{"formula": "h-MgO", "sg": "P63/mmc", "xc": "PBEsol", "total energy with respect to the R-3m structure [meV/atom]": 4.80}
{"formula": "HfTiW2Si4", "sg": "Pm", "xc": "PET-OMat-S (machine-learned potential)", "bulk elastic modulus [GPa]": 186}
{"formula": "InGa2As3", "sg": "#119", "xc": "LDA", "remark": "doubtful", "elastic constant C44 [GPa]": 46.67, "ν (Hill average)": 0.267, "calculated Vickers hardness (empirical relation) [GPa]": 5.479, "polycrystalline longitudinal sound velocity [km/s]": 4.541, "polycrystalline transverse sound velocity [km/s]": 2.561, "ΘD (elastic) [K]": 294.2}
{"formula": "CdSb-type ZnSb", "xc": "HSE06@PBE", "calculated Eg [eV]": 0.52, "experiment": "band gap 0.5 eV (orthorhombic, indirect)"}
{"formula": "spinel MgRh2O4", "xc": "MACE-MPA-0 (machine-learned potential)", "isotropic shear modulus μ (Hill approximation) [GPa]": 35.34, "modulus of elasticity (Hill average) [GPa]": 98.52, "elastic constant C11 [GPa]": 185.0, "elastic constant C12 [GPa]": 139.9, "elastic constant C44 [GPa]": 47.77}
{"formula": "MgZn2O3", "sg": "#156", "xc": "PET-MAD-S 1.6 (machine-learned potential)", "V/N [Å³ per atom]": 11.8}
{"formula": "rock-salt RbH", "sg": "#225", "case": "(001) in-plane biaxial strain of -3%", "xc": "HSE06", "calculated minimum direct band gap [eV]": 3.885, "experiment": "unstrained RbH (Fm-3m): optical gap 4.91 eV (at an unstated temperature, by optical transmission)"}
{"formula": "InB3N4", "sg": "Imm2", "xc": "LDA", "V/N [Å³ per atom]": 11.0}